First-principles data

According to MACE-MPA-0 (machine-learned potential), a Sn-for-Bi substitution in BiTeO3I (P21/c, no. 14) (substituted fraction x = 1/4) (remark: doubtful: it includes the strain energy of another functional's geometry) has a substitution energy of 0.34 eV.
At the vdW-DF-cx level, the (110) surface of VRuIrGa (F-43m) (6.4 Å film) shows a net moment of 0.00 μB per atom.
At the SG4 level, the (010) surface of VWAsP (Pmn21) (11.4 Å film) (remark: doubtful: it includes the strain energy of another functional's geometry) shows a surface energy of 2.31 J/m².
At the DSH level, MgCd2S2Se (Cm, no. 8) shows a calculated widest gap near the Fermi level of 3.037 eV and a calculated gap between filled and empty levels of 3.037 eV.
At the PET-OMAD-S (machine-learned potential) level, ZrPtGe (Pnma, no. 62) shows an energy of formation of -1.06 eV per atom.
At the HSE06 level, KPrTe4 (P4/nbm, no. 125) shows a net moment of 0.33 μB per atom.
At the PET-MAD-S 1.6 (machine-learned potential) level, a neutral Si self-interstitial in Ge11Si (R3, no. 146) (48-atom supercell, Si-rich conditions) shows a defect formation energy of 3.69 eV.
At the r2SCAN level, neutral antisite Sr on the Pb sublattice in SrYPb6 (Fm-3m, no. 225) (32-atom simulation cell) shows a mean outward shift of the defect site's first shell of neighbours of 0.070 Å and a largest shift of a host atom of 0.309 Å.
At the r2SCAN level, a neutral missing Sr atom in Sr2TiGaO6 (Fm-3m, no. 225) (30-atom simulation cell) shows a density of states within about 0.4 eV of the Fermi level of 0.724 states/eV per atom.
According to r2SCAN, RuCo3Ni3 (R3m, no. 160) has a net moment of 1.21 μB per atom.
At the HSE06 level, AgCu4Al3(11-20) (P3m1, no. 156) (5.5-Å-thick slab) (remark: doubtful: the k-mesh, or the interpolation on it, may be too coarse) shows a density of states within about 0.2 eV of the Fermi level of 0.292 states/eV per atom.
At the r2SCAN level, HfTiGe4(110) (C2/m, no. 12) (11.8-Å-thick slab) shows a work function of 4.37 eV.
According to PBEsol+U, wolframite-type NiMoO4 (remark: not the ground state) has a largest spin moment on one atom of 1.789 μB. When NiMoO4 (C2/m) is measured, the ordered moment is 1.45 μB (for Ni, 1.5 K, neutron powder diffraction).
According to r²SCAN+SOC, the (0001) surface of Ti8Ta6Al (R-3) (11.2 Å film) has a density of states within about 0.2 eV of the Fermi level of 1.333 states/eV per atom.
At the HSE12 level, Si substituting for Al (11-fold site) in CrPt2Al4 (C2/m) (1 in 24) shows a density of states within about 0.4 eV of the Fermi level of 0.133 states/eV per atom and a largest spin moment on one atom of 3.604 μB.
According to HSE06, a neutral missing Al atom (next to 12 Al, 1 Ru and 1 Y) in YRuAl11 (P-1, no. 2) (26-atom cell, chemical potentials of the pure elements) (remark: doubtful: it includes the strain energy of another functional's geometry) has a defect formation energy of 0.80 eV.